{"formula": "ZrTaAl2", "sg": "P3m1", "xc": "DFT (PBE)", "volume per atom [Å³ per atom]": 18.6}
{"formula": "L12 Ni3Fe", "sg": "Pm-3m", "xc": "r2SCAN meta-GGA", "magnetization M [Bohr magnetons per atom]": 1.31, "measured": "saturation moment per atom = 1.183 μB (magnetic induction)"}
{"formula": "Ni4Mn3Al", "sg": "Im-3m", "xc": "MACE-MPA-0 (machine-learned potential)", "volume per atom [Å³ per atom]": 12.5}
{"formula": "InSn", "sg": "Pm-3m", "xc": "DFT (PBE)", "volume per atom [Å³ per atom]": 28.1}
{"formula": "BaRu2P2", "sg": "I4/mmm", "case": "keeping the BaRu2As2 lattice", "xc": "DFT (PBE)", "density of electronic states g(E) within roughly 0.2 eV on either side of the Fermi level [states/eV per atom]": 0.338, "Drude ħω_p (rms average over x, y and z) [eV]": 2.950, "in-plane Drude plasma frequency [eV]": 3.144, "c-axis unscreened plasma energy [eV]": 2.516, "orientation-averaged ρλ product [10⁻¹⁶ Ω m²]": 27.45, "ρ0λ within the basal plane [10⁻¹⁶ Ω m²]": 25.83}
{"formula": "Sc5AlN6", "sg": "P-6m2", "xc": "PET-OMAD-S+D3(BJ) (machine-learned potential)", "lowest Γ-point phonon frequency excluding acoustic modes (imaginary reported as negative) [1/cm]": 139.4}
{"formula": "In2GaSb2Bi", "sg": "Imm2", "xc": "DFT-LDA", "volume per atom [Å³ per atom]": 33.1}
{"formula": "Al3As2Sb", "sg": "P3m1", "xc": "HSE06 hybrid DFT", "calculated min. direct gap [eV]": 1.523}